VNbO4 (I4_1md)
functional: PBEsol
average volume per atom: 11 Å3/atom

cristobalite-type boron arsenate, (110) in-plane biaxial strain of -1.5%
functional: PBEsol
average volume per atom: 11 Å3/atom
observed: unstrained BAsO4 (I-4): volume 11.26 Å³/atom (diffraction)

CuLaS2 (P2_1/c)
functional: SevenNet-0 (machine-learned potential)
average volume per atom: 21 Å3/atom
observed: volume 20.70 Å³/atom (diffraction)

RuTiO4 (P-42_1m), (100) in-plane biaxial strain of +1%
functional: LDA
average volume per atom: 10 Å3/atom

PtCo10Fe3 (P3m1), (0001) in-plane biaxial strain of +1%
functional: PBEsol
average volume per atom: 11 Å3/atom

InPdLaO4 (I4mm), P = 16 GPa
functional: PBE
average volume per atom: 13 Å3/atom

SnHf2SiO8 (P-1)
functional: PET-OMat-S+D3(BJ) (machine-learned potential)
average volume per atom: 11 Å3/atom

CuNi (Cmmm), P = 6 GPa
functional: WC
average volume per atom: 11 Å3/atom

AlGaAs2 (P3m1)
functional: LDA
average volume per atom: 22 Å3/atom

Al5Mg (P2/m)
functional: PBE+D3
average volume per atom: 17 Å3/atom

TlWRb2F6 (Fm-3m)
functional: rev-vdW-DF2
average volume per atom: 21 Å3/atom

Ti3SrBa2O9 (P3m1)
functional: MACE-MPA-0+D3(BJ) (machine-learned potential)
average volume per atom: 13 Å3/atom

Ni3Pd2PtRu2 (Pmm2)
functional: PBEsol
average volume per atom: 13 Å3/atom

Ta5Ge3 (I4/mcm)
functional: PBE
average volume per atom: 17 Å3/atom

VTiO4 (Pmn2_1)
functional: PBEsol
average volume per atom: 10 Å3/atom

ScYN2 (P4/mmm), ε_[100] = -1.5%, uniaxial
functional: PBE
average volume per atom: 13 Å3/atom

RuCaBaO4 (I4mm)
functional: PBEsol
average volume per atom: 14 Å3/atom

Ag2GeO3 (Cmc21)
functional: PBE+D3(BJ)
average volume per atom: 14 Å3/atom

H2SeO4 (P2_12_12_1)
functional: rev-vdW-DF2
average volume per atom: 11 Å3/atom
observed: volume 11.54 Å³/atom (diffraction)

SnWO5 (Pm)
functional: CHGNet 0.3.0 (machine-learned potential)
average volume per atom: 14 Å3/atom

Mo3WS3Te5 (Pm), (001) in-plane biaxial strain of +0.8%
functional: rev-vdW-DF2
average volume per atom: 23 Å3/atom

inverse perovskite PbBa3O
functional: optB88-vdW
average volume per atom: 33 Å3/atom
observed: volume 32.54 Å³/atom (diffraction)

W3NbSe8 (Pmm2)
functional: GFN1-xTB (tight binding)
average volume per atom: 18 Å3/atom

Al5AsSb4 (R3m), (0001) in-plane biaxial strain of +2%
functional: PBEsol
average volume per atom: 29 Å3/atom